Calculated properties

1. Ir3Pt intermetallic (space group Cmmm), +1.6% uniaxial strain along [100]: GGA-PBE a 5.585 angstrom, lattice constant b 7.736 angstrom, c-axis lattice parameter 2.757 angstrom, mass density 21.52 g/cm3, mean nearest-neighbor separation 2.755 angstrom, shortest Ir–neighbor distance in the first coordination shell 2.755 angstrom
2. RuNiAl2 (space group Cmmm): GGA-PBEsol a 5.738 angstrom, lattice constant b 11.56 angstrom, c-axis lattice parameter 3.025 angstrom, mass density 7.078 g/cm3, mean nearest-neighbor separation 2.509 angstrom, shortest Ni–neighbor distance in the first coordination shell 2.508 angstrom
3. strontium tungsten rhenium oxide Sr2WReO6 (space group Fm-3m): GGA-PBEsol a 7.928 angstrom, mass density 8.549 g/cm3, mean nearest-neighbor separation 2.131 angstrom
4. Mo2ReS3Se3, 2D sheet: r2SCAN meta-GGA a 3.319 angstrom, lattice constant b 16.94 angstrom, mean nearest-neighbor separation 2.429 angstrom, distance between the outermost atomic planes 3.335 angstrom, shortest Se–neighbor distance in the first coordination shell 2.518 angstrom, longest Se bond length in the first coordination shell 2.543 angstrom
5. ordered Mg0.5Zn0.5O (space group R-3m), -3% biaxial strain in the (0001) plane: GGA-PBEsol a 2.917 angstrom, c-axis lattice parameter 14.90 angstrom, mass density 5.523 g/cm3, mean nearest-neighbor separation 2.080 angstrom, shortest Zn–neighbor distance in the first coordination shell 2.117 angstrom, longest Zn bond length in the first coordination shell 2.117 angstrom
6. TaNb5As2P4 (space group Imm2), -1% uniaxial strain along [001]: GGA-PBEsol a 3.346 angstrom, lattice constant b 3.382 angstrom, c-axis lattice parameter 33.90 angstrom, mass density 7.959 g/cm3, mean nearest-neighbor separation 2.527 angstrom, shortest Ta–neighbor distance in the first coordination shell 2.518 angstrom
7. yttrium niobium oxide YNbO4 (space group Cmmm), at 6 GPa: r2SCAN meta-GGA a 6.844 angstrom, lattice constant b 7.014 angstrom, c-axis lattice parameter 3.211 angstrom, mass density 5.296 g/cm3, mean nearest-neighbor separation 2.008 angstrom, shortest Nb–neighbor distance in the first coordination shell 1.924 angstrom [lab value: YNbO4 (C2/c) at ambient pressure: density = 5.52 g/cm³]
8. TiGeSi (space group F222): GGA-PBEsol a 4.877 angstrom, lattice constant b 8.363 angstrom, c-axis lattice parameter 8.616 angstrom, mass density 5.616 g/cm3, mean nearest-neighbor separation 2.571 angstrom, shortest Si–neighbor distance in the first coordination shell 2.570 angstrom
9. 9R Li (space group R-3m), +1% uniaxial strain along [0001]: GGA-PBEsol a 3.032 angstrom, c-axis lattice parameter 22.83 angstrom, mass density 0.571 g/cm3, mean nearest-neighbor separation 3.032 angstrom, shortest Li–neighbor distance in the first coordination shell 3.032 angstrom, longest Li bond length in the first coordination shell 3.082 angstrom [lab value: unstrained Li (9-layer polytype, R-3m): a = 3.101, c = 22.765 Å (polycrystal, 20 K, neutron powder diffraction by Berliner et al.); unstrained Li (Im-3m): density = 0.534 g/cm³ (at STP)]
10. beta-SnSe: rev-vdW-DF2 a 4.264 angstrom, lattice constant b 11.76 angstrom, c-axis lattice parameter 4.275 angstrom, mass density 6.126 g/cm3, mean nearest-neighbor separation 2.741 angstrom [lab value: SnSe (Pnma): density = 6.179 g/cm³ (273 K)]
11. chromium titanium hafnium nitride CrTiHfN3 (space group Imm2), +1% biaxial strain in the (001) plane: GGA-PBEsol a 3.069 angstrom, lattice constant b 4.360 angstrom, c-axis lattice parameter 8.937 angstrom, mass density 8.897 g/cm3, mean nearest-neighbor separation 2.098 angstrom, shortest Hf–neighbor distance in the first coordination shell 2.161 angstrom
12. ordered Cd0.25Zn0.75S0.75Te0.125Se0.125 (space group Pm), +2% biaxial strain in the (100) plane: GGA-PBEsol a 6.734 angstrom, lattice constant b 4.033 angstrom, c-axis lattice parameter 13.49 angstrom, mass density 4.682 g/cm3, mean nearest-neighbor separation 2.390 angstrom, shortest Te–neighbor distance in the first coordination shell 2.563 angstrom
13. scandium tantalum vanadium oxide Sc2TaVO8 (space group I-4), -1% biaxial strain in the (001) plane: r2SCAN meta-GGA a 4.886 angstrom, c-axis lattice parameter 10.61 angstrom, mass density 5.896 g/cm3, mean nearest-neighbor separation 1.861 angstrom, shortest O–neighbor distance in the first coordination shell 1.725 angstrom, longest O bond length in the first coordination shell 2.219 angstrom
14. Al2B2N3P (space group Cm): GGA-PBE a 11.14 angstrom, lattice constant b 3.055 angstrom, c-axis lattice parameter 5.225 angstrom, mass density 3.104 g/cm3, mean nearest-neighbor separation 1.703 angstrom, β (conventional cell) 116.7 deg
15. cesium barium iodide CsBaI3 (space group Pnma), -2.25% uniaxial strain along [001]: r2SCAN meta-GGA a 9.382 angstrom, lattice constant b 5.374 angstrom, c-axis lattice parameter 19.95 angstrom, mass density 4.297 g/cm3, mean nearest-neighbor separation 3.532 angstrom, shortest Ba–neighbor distance in the first coordination shell 3.407 angstrom [lab value: CsBaI3 (phase not stated): density = 4.8 g/cm³ (single crystal, Eu-doped)]
16. ordered Sn0.375Si0.625 (space group P-43m), -2.4% uniaxial strain along [111]: GGA-PBEsol a 5.822 angstrom, mass density 4.180 g/cm3, mean nearest-neighbor separation 2.447 angstrom, shortest Si–neighbor distance in the first coordination shell 2.368 angstrom, longest Si bond length in the first coordination shell 2.576 angstrom, mean ε_trans 0.507 %